DFT results

compound, symmetry, case, method, remark, result, experimental value
Al1 Cr1 Fe1 Sb1, P2_1, uniaxially strained by -2% along [001], PET-OMat-S (machine-learned potential), -, V/N 14.9 Å³ per atom, -
CsCdSb, P4/nmm, -, vdW-DF-cx, -, formation energy from the elements -0.52 eV atom⁻¹, -
sodium hydride, Fm-3m, -, MACE-MPA-0 (machine-learned potential), -, V/N 14.4 Å³ per atom, volume 14.53 Å³/atom (diffraction)
Al1 Ga1 O3, R3c, "+2.4% [0001] uniaxial strain, lateral dimensions fixed", GGA-PBEsol, -, computed electronic band gap 3.64 eV, "Al1 Ga1 O3 (alloy, R-3c): band gap 6.45 eV (film, XPS energy-loss onset)"
C2 Pb5 Si1, P3m1, -, LDA, -, DOS near E_F (about ±0.2 eV) 0.467 states/eV per atom, -
niobium diphosphide, I4/mmm, -, r²SCAN, -, computed electronic band gap 0.00 eV, -
V2SnGe, Pmmm, at 12 GPa, r²SCAN, -, DOS near E_F (about ±0.2 eV) 0.722 states/eV per atom; mean Fermi velocity ⟨v_F⟩ 4.093 10⁵ m/s, -
Hf1 Pt5, F-43m, pressurized to 10 GPa, GGA-PBE, -, DOS near E_F (about ±0.2 eV) 0.521 states/eV per atom, -
Ge2 Mg3 N6 Si1, C2/m, -, r²SCAN, -, V/N 9.1 Å³ per atom, -
Hf1 O8 Ru1 Ti2, P2, -, PET-OMat-S (machine-learned potential), -, V/N 12.4 Å³ per atom, -
Ga1 O3 Ti1, Pm-3m, -, GGA-PBEsol, -, DOS near E_F (about ±0.2 eV) 0.300 states/eV per atom, -
α-gallium orthoarsenate, P3_121, "biaxial ε_∥ = +3%, (11-20) plane", GGA-PBE, -, energy relative to the unstrained structure 5.336 meV/atom; average in-plane stress (tensile positive) 2.142 GPa, -
Ge1 Pb1, I-4m2, -, GGA-PBEsol, -, V/N 24.9 Å³ per atom, -
Ge2ZrHfO6, P4/mmm, -, HSEsol, -, computed electronic band gap 2.41 eV, -
L21 MnCo2Sb, -, -, PW91, doubtful, DOS near E_F (about ±0.2 eV) 0.346 states/eV per atom; spin polarization around the Fermi energy 24.86 %, -
Ge1 N4 Si2 Zn1, I-4, uniaxially strained by -3% along [001], GGA-PBEsol, -, a 4.744 Å; length of lattice vector c 7.888 Å; ρ_calc 4.680 g/cm3; average nearest-neighbor distance ⟨d_NN⟩ 1.855 Å; distance from germanium to the closest atom in its first coordination shell 2.262 Å; first-shell Ge bond distance (max.) 2.262 Å, -